Calculated properties

Task: estimate the r2SCAN+D4 result for Li2P2S6 (C2/m).
Answer: mean atomic volume 20.5 Å3/atom
Measurements on it find a volume of 20.67 Å³/atom (diffraction).